Cs3ZnCl5 (I4/mcm): calculated and measured properties

Lattice constant a
- calculated, DFT-PBEsol: 9.131 Å
- experiment: 9.242 Å (292 K, diffraction)

Volume
- calculated, r2SCAN+rVV10: 33.07 Å³/atom
- calculated, MACE-MPA-0+D3(BJ) (machine-learned potential): 34.57 Å³/atom
- calculated, SevenNet-l3i5+D3(BJ) (machine-learned potential): 34.08 Å³/atom
- calculated, DFT-r2SCAN: 34.64 Å³/atom
- calculated, PET-OMat-S (machine-learned potential): 36.7 Å³/atom
- calculated, DFT-PBEsol: 33.22 Å³/atom
- calculated, SevenNet-l3i5 (machine-learned potential): 36.45 Å³/atom
- calculated, DFT-PBE: 36.7 Å³/atom
- experiment: 34.39 Å³/atom (292 K, diffraction)

Lattice constant c
- calculated, DFT-PBEsol: 14.35 Å
- experiment: 14.493 Å (292 K, diffraction)